[PBEsol] Th3Cd5 (Cmcm) (remark: without LO-TO splitting): highest Γ-point phonon frequency = 146 1/cm
[r2SCAN] HfZr3CN3 (R3m), +1.5% uniaxial strain along [1-100]: mean atomic volume = 12 Å³ per atom
[PBEsol] As2Se3, two-dimensional crystal, -0.8% uniaxial strain along a shortest lattice vector: lattice parameter along the a axis = 4.117 Å, b = 12.03 Å, average nearest-neighbor distance ⟨dNN⟩ = 2.396 Å, height difference Δz between the highest and lowest atoms = 2.938 Å, minimum distance from As to its nearest neighbors = 2.379 Å, longest center-to-vertex distance in the As coordination polyhedron = 2.464 Å
[PBEsol] Ni3AgIn6 (P3m1), -2.4% biaxial strain in the (11-20) plane: (11-20) out-of-plane strain = 2.219 %
[MACE-MPA-0 (machine-learned potential)] LuAuGe (P63mc), -1% uniaxial strain along [0001]: mean atomic volume = 20 Å³ per atom; vs experimental value: unstrained LuAuGe (P63mc): volume 19.68 Å³/atom (diffraction)
[PET-OMat-S+D3(BJ) (machine-learned potential)] In8Te2Se3S3 (Cm): ΔEf = -0.5 eV/atom
[MACE-MPA-0 (machine-learned potential)] Ti2PtPdSi4 (Pm), -3.6% biaxial strain in the (100) plane (remark: doubtful: it relaxed to a cell whose proportions differ from the given one's by over 8%): mean atomic volume = 15 Å³ per atom
[PET-OMAD-S (machine-learned potential)] Hf2TiO6 (I4/mmm): mean atomic volume = 10 Å³ per atom
[PET-OMat-S (machine-learned potential)] Ni2OS (P-6m2), at 10 GPa: mean atomic volume = 12 Å³ per atom
[HSE06] Ge3Sc2Se3Te3 (C2/m), at 1 GPa: computed energy band gap = 0.8 eV
[PBEsol] cubic CsPbF3, -0.75% uniaxial strain along [001]: mean atomic volume = 22 Å³ per atom; vs experimental value: unstrained CsPbF3 (Pm-3m): volume 21.77 Å³/atom (diffraction)
[vdW-DF-cx] ZnGeN2 (P-6m2) (remark: doubtful): DOS near EF (about ±0.2 eV) = 0.340 states/eV per atom
[PET-MAD-S 1.6+D3(BJ) (machine-learned potential)] Bi5SbTe6 (P3m1), +1.5% biaxial strain in the (0001) plane: E_strain = 2.273 meV atom⁻¹, ⟨σ∥⟩ (tension positive) = 0.683 GPa
[PBEsol] Cs2PdF4 (I4/mmm): theoretical density = 5.367 g/cm^3, average nearest-neighbor distance ⟨dNN⟩ = 2.374 Å, lattice parameter along the a axis = 4.426 Å, lattice constant c = 14.16 Å, ⟨dNN⟩ (Pd site, 6-fold coordination) = 2.164 Å
[LDA] InGa2AlS6 (R3): hole effective mass mh* harmonically averaged over directions = 0.602 m0
[PBE] Zr5TaC4 (P3m1), at 1.5 GPa: mean atomic volume = 15 Å³ per atom
[r2SCAN] CsNaCl2 (Cmcm): ΔEf = -2.1 eV/atom
[LDA] Ti2S3Se, two-dimensional crystal: E_vac − E_VBM = 6.3 eV
[LAK] MoP (P-6m2), +1% biaxial strain in the (0001) plane: DOS near EF (about ±0.2 eV) = 0.386 states/eV per atom, Fermi velocity averaged over the Fermi surface = 6.129 10⁵ m/s
[MACE-MPA-0 (machine-learned potential)] BaMg2Bi2 (P-3m1), on the lattice of BaMg2Sb2: compression modulus = 46 GPa
[PW91] PtO2, two-dimensional crystal, -0.8% biaxial strain in its plane: minimum optical phonon frequency ω_min at the Γ point (imaginary modes negative) = 497.0 1/cm
[PBE] RbSrLaTeO6 (F-43m), +1.6% biaxial strain in the (111) plane (remark: doubtful: the cells may differ in a second way, such as a distortion that only some of them made, so their differences needn't come from the stated change): mean atomic volume = 16 Å³ per atom
[HSEsol] antiperovskite Fe3RhN, -0.5% biaxial strain in the (001) plane: max. atomic spin moment ms = 3.115 μB
[RPBE] tetragonal ZrO2, -4.5% biaxial strain in the (100) plane, other dimensions held (remark: doubtful): hole effective mass mh* harmonically averaged over directions = 1.055 m0
[PBE] WRu2 (P-3m1): theoretical density = 14.33 g/cm^3, average nearest-neighbor distance ⟨dNN⟩ = 2.617 Å, lattice parameter along the a axis = 4.369 Å, lattice constant c = 2.707 Å, ⟨dNN⟩ (Ru site, 8-fold coordination) = 2.724 Å
[PBE] BaCo2Al9 (P6/mmm): mean atomic volume = 18 Å³ per atom
[PBE+D3(BJ)] VW2NbS8 (P3m1), +0.75% biaxial strain in the (0001) plane: mean atomic volume = 18 Å³ per atom
[r2SCAN] In2GaAlO6 (P-6m2) (remark: without LO-TO splitting): highest Γ-point phonon frequency = 740 1/cm
[PBEsol] rock salt MoC: theoretical density = 8.811 g/cm^3, average nearest-neighbor distance ⟨dNN⟩ = 2.167 Å, lattice parameter along the a axis = 4.334 Å, ⟨dNN⟩ (Mo site, 6-fold coordination) = 2.167 Å; vs experimental value: density 9.15 g/cm³ (fcc), a = 4.28 Å (α, cubic)
[PBE+D3(BJ)] 3R-MoSe2, +1.5% biaxial strain in the (0001) plane: mean atomic volume = 20 Å³ per atom
[mBJ] Mg4Zn4S5Se3 (R3m): conduction-band effective mass = 0.30 m0
[LDA] WMoTe4 (P-3m1), +1.6% biaxial strain in the (0001) plane (remark: doubtful): conduction-band effective mass = 0.54 m0